Computed values

At the optB88-vdW level, ordered Ba0.5Sr0.5TiO3 (No. 107) shows a cell volume per atom of 13 Å³/atom.
According to SevenNet-l3i5+D3(BJ) (machine-learned potential), tetragonal YOCl (No. 129) has a cell volume per atom of 17 Å³/atom. Measurements on it find a volume of 16.75 Å³/atom (diffraction).
According to DFT (r2SCAN), Mg3ZnS4 (Cm) has a cell volume per atom of 22 Å³/atom.
According to PET-OMat-S (machine-learned potential), Fe3Co2 (No. 69) has a cell volume per atom of 11 Å³/atom.